Computed values

| compound | space group | system | experiment | method | remark | result |
|---|---|---|---|---|---|---|
| beta-NaS | P6₃/mmc, hexagonal | -1% uniaxial strain parallel to [0001] | - | GW (G₀W₀@PBE) | - | calculated bandgap energy 2.92 eV |
| BrPRu₂S₂ | P2₁, monoclinic | (001) plane strained biaxially by +1.5% | - | PBEsol | - | calculated bandgap energy 0.00 eV |
| NiCO3 | R-3c | - | ordered moment 1.9 μB (for Ni, at 4.5 K, by neutron diffraction, on a powder) | revTPSS | - | largest single-site spin moment (m_max) 1.603 μB |
| NbTiGeSi3 | C2 | - | - | PBE | - | volume 14.9 A^3/atom |
| GaNZn₃ | Pm3̄m, cubic | - | - | r2SCAN+SOC | - | formation energy per atom 0.37 eV atom⁻¹ |
| ClHOTi | Pmm2, orthorhombic | (001) plane strained biaxially by +1.6% | - | PBE | - | net magnetic moment μ 0.32 Bohr magnetons per atom |
| CuInSSe | R3m, rhombohedral | +1% uniaxial deformation along [112̄0], cell otherwise fixed | - | PBE | - | mean distance to the closest neighbouring atom 2.452 Å; shortest Se–neighbor distance in the first coordination shell 2.666 Å; longest Se bond length in the first coordination shell 2.677 Å |
| Al₈In₂P₅Sb₅ | Cm, monoclinic | - | - | r2SCAN | - | volume 25.6 A^3/atom |
| ordered Hf₀.₆Zr₀.₄N | R3̄m, rhombohedral | -1.5% uniaxial strain parallel to [010] | - | LDA | - | volume 11.3 A^3/atom |
| In₆S₃Se₂Te | Cm, monoclinic | -1.2% uniaxial strain parallel to [100] | - | r2SCAN+D3(BJ) | doubtful: it includes the strain energy of another functional's geometry | elastic strain energy 0.408 meV atom⁻¹ |
| AuCuSn₂ | P3m1, trigonal | +2% uniaxial strain parallel to [0001] | - | PET-OMat-S (machine-learned potential) | - | elastic strain energy 2.240 meV atom⁻¹; axial stress under uniaxial loading (tensile positive) 1.563 GPa |
| FeMn₂Pd₄Pt | Pmm2, orthorhombic | fixed Mn₂FePtNi₄ cell | - | PBE | - | calculated bandgap energy 0.00 eV |
| Al₄As₇Ga₄Sb | Pm, monoclinic | -3% uniaxial deformation along [001], cell otherwise fixed | - | PBEsol | - | mean distance to the closest neighbouring atom 2.429 Å; shortest As–neighbor distance in the first coordination shell 2.402 Å; longest As bond length in the first coordination shell 2.462 Å |
| BaO₉Sr₂Ti₃ | P4/mmm, tetragonal | - | - | r2SCAN | - | volume 12.2 A^3/atom |
| MgTe₃Zn₂ | P6₃mc, hexagonal | - | - | r2SCAN | - | formation energy per atom -0.71 eV atom⁻¹ |
| ordered Hf₀.₇₅Zr₀.₂₅O₂ | Cmmm, orthorhombic | - | - | PBE0@PBE | - | calculated bandgap energy 6.11 eV |